[LAK] La3TiAl2O9 in No. 123 (remark: doubtful): net magnetic moment μ = 0.06 μ_B/atom
[GGA-PBEsol] NiAl2 in No. 139, applied [001]–[100] shear of +4.5%: D(E) averaged from about 0.2 eV below to about 0.2 eV above EF = 0.269 states/eV per atom, average electron speed at the Fermi level = 7.773 10⁵ m/s, E_strained − E_unstrained = 9.421 meV/atom, shear component of the stress tensor = 5.147 GPa
[GGA-PBE] CaPbHf2O6 in No. 123: computed electronic band gap = 3.12 eV
[LDA] bismuth selenochloride (BiSeCl) in No. 62: orientationally averaged effective hole mass (harmonic average) = 0.882 m_0
[GGA-PBEsol] Al3NP2 in No. 156, constrained to the Ga3NP2 lattice (remark: doubtful: the gap is so narrow that the bands may be crossed or inverted): computed minimum vertical band gap = 0.081 eV
[PBE+U] NaPbFe2F9 in No. 15: net magnetic moment μ = 0.00 μ_B/atom
[r²SCAN+rVV10] Mg3ZnSn2O8 in No. 166: computed minimum vertical band gap = 1.817 eV
[PBE+D3(BJ)] ordered W0.5Mo0.5S2 in No. 164, +1% isotropic strain within the (0001) plane: computed electronic band gap = 0.76 eV [experiment: unstrained W0.5Mo0.5S2 (alloy, P63/mmc): band gap = 1.4 eV (photoluminescence at ambient conditions)]
[HSE06@PBE] triclinic CaGe2O5, under uniaxial strain of +3% in the [010] direction: computed minimum vertical band gap = 4.038 eV
[SCAN] BiGe2SbS5, 2D sheet, constrained to the InGe2SbS5 lattice (remark: doubtful): IP = 5.54 eV
[rigid-ion Morse (force field)] NiCoO2 in No. 166, +0.75% isotropic strain within the (0001) plane: volume per atom = 13.4 Å³ per atom
[r²SCAN] Sc5GaN6 in No. 12 (remark: doubtful: it includes the strain energy of another functional's geometry): ΔEf = -1.84 eV/atom
[GGA-PBE] AgPd6AuSn4 in No. 164: volume per atom = 17.8 Å³ per atom
[GGA-PBEsol] SrFePbBi in No. 139 (remark: not the ground state): ΔEf = -0.09 eV/atom
[r²SCAN] RbCoZrF7 in No. 63: computed gap between occupied and unoccupied bands at the sampled k-points (may overestimate the band gap, reported as 0 below 0.1 eV) = 1.66 eV
[PET-OMat-S (machine-learned potential)] GeScBiTe4 in Cmme: Hill shear modulus = 22.69 GPa, VRH Young's modulus = 58.01 GPa, highest Γ-point phonon frequency of the simulation cell = 228.0 cm-1, energy relative to the ordered I-4m2 structure = -6.298 meV/atom, ν_VRH = 0.278, longitudinal wave velocity of the polycrystalline aggregate = 3.454 km s⁻¹
[PBE+D3] lanthanum gallate (LaGaO3) in No. 74, under uniaxial strain of +0.75% in the [001] direction: conduction-band effective mass = 0.39 m_0
[GGA-PBE] NaCo3Ge2 in P6/mmm: volume per atom = 14.6 Å³ per atom
[revTPSS] YInN2 in No. 164: ΔEf = -0.81 eV/atom
[PET-OMat-S (machine-learned potential)] Hg8SeS4Te3 in No. 35: volume per atom = 28.8 Å³ per atom
[PET-MAD-S 1.6 (machine-learned potential)] barium hydride fluoride (BaHF) in No. 216: bulk elastic modulus = 42 GPa
[PBE+D3(BJ)] MoSeTe in P63mc, +0.5% biaxial strain in the (0001) plane: volume per atom = 22.0 Å³ per atom
[rSCAN] aluminum nitride (AlN) in No. 187: volume per atom = 8.8 Å³ per atom [experiment: AlN (P63mc): volume = 10.43 Å³/atom (diffraction)]
[r²SCAN] Sc2RuBiO6 in No. 146, +1.5% isotropic strain within the (0001) plane: net magnetic moment μ = 0.10 μ_B/atom